DFT-HSE06 gives NiMn₂NbO₆ [P1] a magnetization M of 0.10 μB/atom.
DFT-r2SCAN gives Ru₅Pt₃ [C2/m] (remark: doubtful: it includes the strain energy of another functional's geometry) an E_f of 0.07 eV per atom.
DFT (LDA) predicts that Ba₂AgLiTe₂F₂ [P-4m2] has a me* of 0.29 m0.
DFT (LDA) predicts that NiCoPd₃Al [P-6m2] has a calculated E_gap of 0.00 eV.
PET-MAD-S 1.6 (machine-learned potential) predicts that Mg₂Sc₂Ta [I4/mmm] (remark: without LO-TO splitting) has a maximum zone-center phonon frequency (no LO-TO splitting) of 242 cm^-1.
DFT-r2SCAN gives Ti₆C₅S [C2/m] a shortest Ti–neighbor distance in the first coordination shell of 2.075 Å and a distance from titanium to the furthest atom in its first coordination sphere of 2.378 Å.
MACE-MPA-0 (machine-learned potential) gives Al2CoCu2 [I4/mmm] a Voigt–Reuss–Hill shear modulus of 73.87 GPa, an E_VRH of 190.7 GPa, an elastic stiffness c11 of 204.8 GPa, an elastic stiffness c12 of 130.0 GPa, an elastic stiffness c13 of 123.1 GPa and an elastic stiffness c33 of 205.3 GPa.
DFT-r2SCAN gives Cd₅BeS₃Te₃ [Cm] a me* of 0.15 m0.
DFT-r2SCAN gives Hg₅ZnSe₅Te [P3] a V/N of 29.3 Å3/atom.
MACE-MPA-0 (machine-learned potential) gives BaAl2ZrO6 [P21/c] a bulk modulus of 114 GPa.
PET-OMAD-S (machine-learned potential) predicts that BaPdGa₆ [P4/mmm] has an elastic stiffness c44 of 28.44 GPa, a Poisson's ratio (Hill) of 0.298, a polycrystalline longitudinal elastic wave velocity vl of 3.864 km s⁻¹, a transverse elastic wave velocity in the polycrystal of 2.072 km s⁻¹ and an elastic-constant Debye temperature TD of 254.7 K.
DFT-HSE06 predicts that Al6C3N2 [R-3m] (-0.5% uniaxial strain along [1-100]) has a calculated Eg (direct) of 1.235 eV.
HSEsol predicts that Cu2InGaS4 [I-42m] (at 4.5 GPa) has a calculated Eg (direct) of 1.595 eV.
DFT (LDA) gives Sn₃SiC [Ima2] (under an applied pressure of 4 GPa) (remark: doubtful) a density of electronic states g(E) within roughly 0.2 eV on either side of the Fermi level of 0.292 states/eV per atom.
Experiment gives unstrained LaCuGa3 (I4mm) a volume of 19.17 Å³/atom (293 K, diffraction). WC predicts that LaCuGa₃ [I4mm] (+2% uniaxial deformation along [110]) has a V/N of 19.0 Å3/atom.
HISS gives UNiSb2 [P4/nmm] (remark: not the ground state) a calculated E_gap of 0.00 eV.
MACE-MPA-0 (machine-learned potential) predicts that Hf₃TaNi₄ [P4/mmm] has an E_f of -0.34 eV per atom.
DFT-r2SCAN gives Mg₂AgAlTe₄ [I-42m] (-1.5% (100) biaxial strain) a me* of 0.18 m0.
SCAN predicts that Ru₂CuAl₆ [C2/m] (under an applied pressure of 10 GPa) has a calculated E_gap of 0.00 eV.
DFT-PBEsol gives YMn₂Al₂ [I4/mmm] (remark: not the ground state) a density ρ of 4.859 g/cm^3, an avg. NN distance rNN of 2.588 Å, a lattice parameter along the a axis of 3.923 Å, a c lattice constant of 11.23 Å and a mean distance between the aluminum site and the 5 closest atoms of 2.498 Å.
TM predicts that GeSnO₃ [Pm-3m] has an optical absorption threshold at 10 per micron of 2.928 eV, a reflectance at 589 nm of 25.89 %, a n(589 nm) of 3.072, a k (589 nm) of 0.000, a n(193 nm) of 0.750 and a k (193 nm) of 1.240.
DFT-r2SCAN gives FrAgSnCl2F4 [C2] (remark: doubtful) a hole eff. mass (directional harmonic avg.) of 6.406 m0.
DFT-PBEsol gives ZrMg2Ga [I4/mmm] a V/N of 20.0 Å3/atom.
DFT-r2SCAN predicts that Li₇TaO₆ [R3] (-0.5% (10-10) biaxial strain) has a V/N of 9.1 Å3/atom.
GFN1-xTB (tight binding) gives Nb2Se3 [P21/m] (+1.5% shear strain between [001] and [010]) a density of electronic states g(E) within roughly 0.2 eV on either side of the Fermi level of 0.996 states/eV per atom, a strain energy Es of 0.437 meV per atom and a shearing stress (τ) of 0.520 GPa.
SOGGA gives Ag₂SnSSe₂ [Cmc2₁] a V/N of 25.3 Å3/atom.
GFN1-xTB (tight binding) gives TiMo₂S₈ [P-3m1] an elastic stiffness c33 of 24.73 GPa, an elastic stiffness c44 of 25.27 GPa and a Poisson's ratio (Hill) of 0.254.
DFT-HSE06 gives NiCo₂CuSn₄ [C2/m] (in the NiAu₂CuSn₄ lattice) a calculated E_gap of 0.00 eV.
DFT (LDA) gives BaMgPF [P4/nmm] an elastic stiffness c33 of 76.85 GPa, an elastic stiffness c44 of 38.16 GPa, a Poisson's ratio (Hill) of 0.252, a polycrystalline longitudinal elastic wave velocity vl of 5.074 km s⁻¹, a transverse elastic wave velocity in the polycrystal of 2.924 km s⁻¹ and an elastic-constant Debye temperature TD of 351.1 K.
DFT-PBEsol gives Li₂CuPS₄ [I-42m] an E_f of -0.72 eV per atom.
Experimentally, TiS2 (P-3m1) has a volume of 18.96 Å³/atom (diffraction). vdW-DF2 predicts that TiS₂ [C2/m] has a V/N of 23.7 Å3/atom.
DFT (LDA) predicts that Cd6S2SeTe3 [P3m1] (remark: doubtful: it includes the strain energy of another functional's geometry) has an E_f of -0.43 eV per atom.